[DSH] alpha-lithia, +3% strain applied along the [001] axis: calculated smallest direct gap = 9.088 eV
[HSE06] SrGe2Cl6 in C2/m: calculated smallest direct gap = 3.990 eV
[RS-DDH] BaZrN2 in P4/nmm: calculated smallest direct gap = 2.189 eV; vs measured: smallest direct gap = 1.99 eV (298 K, diffuse reflectance)
[DSH] cubic magnesium telluride in F-43m, #216, -3.6% axial strain along [001] at fixed cross-section: calculated smallest direct gap = 3.817 eV; vs measured: unstrained MgTe (F-43m): band gap = 3.6 eV
[optPBE-vdW] tetragonal Ag1 Ga1 Mg2 Te4 in I-42m, #121: calculated smallest direct gap = 1.102 eV
[SCAN] tetragonal Mg4 Pb1 Se1 Te4 in I4/mmm, #139: calculated smallest direct gap = 1.158 eV
[HSE06] tetragonal Mg1 N4 Si1 Y2 in I-42m, #121: calculated smallest direct gap = 3.229 eV
[DD-r2SCANH] tetragonal silver tungsten sulfide in I-42m, #121, constrained to the Ag2WSe4 lattice: calculated smallest direct gap = 3.044 eV